orthorhombic Pd₄Sn₂Si₃ in Amm2, No. 38 was studied in DFT (PBE), where its computed E_gap equals 0.00 eV.
Within PBE+D3(BJ), rocksalt lithium hydride (-2% uniaxial strain along [111]) is found to have a computed E_gap of 2.89 eV.
Heusler Ni₂MnSn (-2.25% biaxial strain in the (111) plane) was studied in DFT (PBEsol), where its computed E_gap equals 0.00 eV.
Within HSE06@PBE, orthorhombic CaZnAsI in Pmm2, No. 25 is found to have a computed E_gap of 1.77 eV.
Within HSE06@PBE, monoclinic strontium dialuminate (SrAl₄O₇) in C2/c, No. 15 (-3.6% uniaxial strain along [100]) is found to have a computed E_gap of 5.61 eV. Measurements on SrAl4O7 (C2/c) find an optical gap of 5.11 eV (powder, doped with 15% Dy3+, combustion synthesis, UV absorption).
Within DFT (PBE), Ca2MgPbGe2 in I-4 is found to have a computed E_gap of 0.00 eV.
Within DFT (PBEsol), 4H-silicon carbide (+2% biaxial strain in the (11-20) plane, other dimensions held) is found to have a computed E_gap of 1.92 eV. In experiments on unstrained SiC (4H, P63mc), the band gap is 3.26 eV (300 K).
cinnabar-type CdTe in P3221 was studied in WC, where its computed E_gap equals 0.00 eV. When CdTe (β, F-43m) is measured, the band gap is 1.44 eV (300 K).
Within PBE+D3(BJ), LaTe3 in Cmcm (+1% uniaxial strain along [010]) is found to have a computed E_gap of 0.00 eV. In the lab, unstrained LaTe3 (Cmcm) shows a band gap of 0 eV (a metal, no gap).
Within HSE06@PBE, monoclinic ordered Ag₂Se₀.₅Te₀.₅ in Pc, No. 7 (at 0.5 GPa) (remark: doubtful: the k-points may have missed a band edge, or a crossing of bands) is found to have a computed E_gap of 0.23 eV.
Within DFT (PBE), In5As3Sb2 in Imm2 is found to have a computed E_gap of 0.00 eV. As measured, InAs0.6Sb0.4 (random alloy without CuPt ordering, F-43m) has a band gap of 0.12 eV (film, 13 K, photoluminescence).
orthorhombic In₂AlAsSb₂ in F222, No. 22 (+3% biaxial strain in the (001) plane, other dimensions held) was studied in DFT (PBEsol), where its computed E_gap equals 0.00 eV.